Calculated properties

According to AK13, tetragonal CsBe4P3 in P4/mmm has a hole mass (harmonic mean over directions) of 0.439 m_e.

According to PET-MAD-S 1.6 (machine-learned potential), monoclinic PbZn3TeSe3 in Pm has a volume of 26.9 Å³/atom.

According to r2SCAN+D3(BJ), monoclinic zinc tantalate in C2/m has a volume of 12.1 Å³/atom. When ZnTa2O6 (Pbcn) is measured, the volume is 11.32 Å³/atom (diffraction).

According to r2SCAN+SOC, orthorhombic ordered Sn0.125Si0.875 in Cmm2 (remark: doubtful: it includes the strain energy of another functional's geometry) has an energy of formation of 0.18 eV/atom.

According to hybrid DFT (HSE06), Cd2SbAsS4Br2 in Cm has a calculated band gap of 1.91 eV.

According to DFT (LDA), trigonal SrLuZn2Ga2 in P-3m1 has a density of states within about 0.2 eV of the Fermi level of 0.392 states/eV per atom.

At the hybrid DFT (HSE06) level, cubic YCu4Ag in F-43m shows a bulk modulus of 100 GPa.

At the hybrid DFT (HSE06) level, cubic gallium(III) phosphide in Pa-3 (on the lattice of GaAs) shows a calculated band gap of 0.59 eV. As measured, unstrained GaP (phase not stated) has a band gap of 2.25 eV (300 K, thermal band gap).

At the rVV10 level, hexagonal InGaSSe in P6_3mc (remark: doubtful: the gap is so narrow that the bands may be inverted) shows a mean electron mass of 0.10 m_e.

According to SevenNet-0 (machine-learned potential), tetragonal SrCdIn2Sn in I4mm has a volume of 29.8 Å³/atom.

At the DFT (LDA) level, triclinic Al4Te3SeAt4 in P1 (at 2 GPa) shows a calculated smallest direct gap of 0.930 eV.

According to PET-OMat-S (machine-learned potential), rhombohedral Al2B5N6P in R3m (+3% biaxial strain in the (0001) plane) has an energy relative to the unstrained cell of 23.33 meV/atom and a mean in-plane stress, positive in tension of 14.74 GPa.